Computed values

Calculations on the (11-20) surface of InAl2PSb2 in P3m1 (6.4 Å film) with HISS yield a computed bandgap energy of 0.95 eV.
Calculations on hexagonal GaMg3 in #187 with HSE06 hybrid DFT yield a computed bandgap energy of 0.00 eV.
Calculations on the (010) surface of BeZnS2 in Pmn21 (14.5 Å film) with HSE06 hybrid DFT yield a computed bandgap energy of 3.91 eV.
With HISS, we obtain for monoclinic GaIn5P6 in #5 a computed bandgap energy of 1.92 eV.
With HISS+SOC, we obtain for orthorhombic Bi2S2Se in #71 a computed bandgap energy of 0.50 eV.
Calculations on orthorhombic Al4MoRu in #65 with DFT (PBEsol) yield a computed bandgap energy of 0.00 eV.
Calculations on a (11-20) film of W2Al (about 13 Å thick ({110} on the underlying cubic axes)) with SG4 yield a computed bandgap energy of 0.00 eV.
Calculations on the (100) facet of tetragonal ordered CdSe0.2Te0.8 in #119 (film 4.5 angstroms in thickness) with r2SCAN meta-GGA yield a computed bandgap energy of 2.12 eV. Experiment gives bulk CdSe0.2Te0.8 (alloy, F-43m) a band gap of 1.43 eV (photoluminescence).
With OFR2, we obtain for rhombohedral In2MgO6Sn in #146 a computed bandgap energy of 1.89 eV.
Calculations on tetragonal GeTe2 (germanium ditelluride) in #122 with HSE12 yield a computed bandgap energy of 0.43 eV. In experiments on GeTe2 (amorphous), the optical gap is 0.85 eV (film, as-deposited, 100 nm thick, Tauc plot).
With r2SCAN meta-GGA, we obtain for the (010) facet of monoclinic S4VZr in #7 (film 12.0 angstroms in thickness) a computed bandgap energy of 0.00 eV.
With PBEsol+DMFT, we obtain for the (10-10) facet of hexagonal Fe6Ge2P in #189 (film 16.4 angstroms in thickness) a computed bandgap energy of 0.00 eV.
Calculations on the (11-20) facet of rhombohedral BaRh2Sb in #166 (film 6.7 angstroms in thickness) with HSE06 hybrid DFT yield a computed bandgap energy of 0.00 eV.
Calculations on the (001) surface of V4SbSe8 in F-43m (10.2 Å film) with optPBE-vdW yield a computed bandgap energy of 0.00 eV.
Calculations on tetragonal V4W5 in #139 with PBEsol+DMFT yield a computed bandgap energy of 0.00 eV.
With DFT-LDA, we obtain for hexagonal Ba2SiSnZn2 in #187 a computed bandgap energy of 0.00 eV.
Calculations on monoclinic CdCN2 (cadmium carbodiimide) in #12 with HSE06 hybrid DFT yield a computed bandgap energy of 3.64 eV.
Calculations on the (100) facet of trirutile O6Ta2V (film 4.8 angstroms in thickness) with HSE06 hybrid DFT (remark: not the ground state) yield a computed bandgap energy of 2.45 eV.
With HSE06 hybrid DFT, we obtain for the (100) facet of orthorhombic As2Zr3 in #62 (film 10.5 angstroms in thickness) a computed bandgap energy of 0.00 eV.
With HISS, we obtain for the (100) surface of Bi2CuO4 in I4/mmm (9.8 Å film) a computed bandgap energy of 0.00 eV. Experimentally, bulk Bi2CuO4 (phase not stated) has a band gap of 1.5 eV (photocathode material).
With HSEsol, we obtain for the (10-10) surface of MgScAu2 in P63/mmc (11.8 Å film) a computed bandgap energy of 0.00 eV.
Calculations on the (010) facet of monoclinic Cs2Se4SrZn2 in #12 (film 8.4 angstroms in thickness) with DFT (PBEsol) yield a computed bandgap energy of 1.41 eV.
Calculations on monoclinic C8MoNb2Ta5 in #6 with r2SCAN+SOC yield a computed bandgap energy of 0.00 eV.
Calculations on the (010) facet of monoclinic MgO3Zn2 in #9 (film 4.8 angstroms in thickness) with HISS yield a computed bandgap energy of 4.25 eV. As measured, MgO3Zn2 (alloy, P63mc) has a band gap of 3.99 eV (film, optical transmission).
Calculations on tetragonal GaNi2Ti in #123 with HSE06 hybrid DFT yield a computed bandgap energy of 0.00 eV.
With HSE06 hybrid DFT, we obtain for the (110) facet of tetragonal LaMg5Sr4 in #123 (film 8.6 angstroms in thickness) a computed bandgap energy of 0.00 eV.
With optB88-vdW, we obtain for BaZnSn in Cmcm a computed bandgap energy of 0.00 eV.
With HSE06 hybrid DFT, we obtain for monoclinic BaBiBO4 (barium bismuth oxyborate) in #12 a computed bandgap energy of 4.18 eV.
With HSE06 hybrid DFT, we obtain for the (100) surface of Pd4Au5 in I4/mmm (4.3 Å film) a computed bandgap energy of 0.00 eV.
With HSEsol, we obtain for trigonal Nb6S3SeSi3Te2 in #157 a computed bandgap energy of 0.00 eV.
With HSE06 hybrid DFT, we obtain for a (0001)-oriented film of Co3Fe2 (≈8-Å-thick layer, film plane {111} in the underlying cubic frame, outermost Co exchanged for Pd) a computed bandgap energy of 0.00 eV.
Calculations on the (11-20) facet of rhombohedral ordered Ba0.5Sr0.5F in #166 (film 11.0 angstroms in thickness) with HSE06 hybrid DFT yield a computed bandgap energy of 0.00 eV.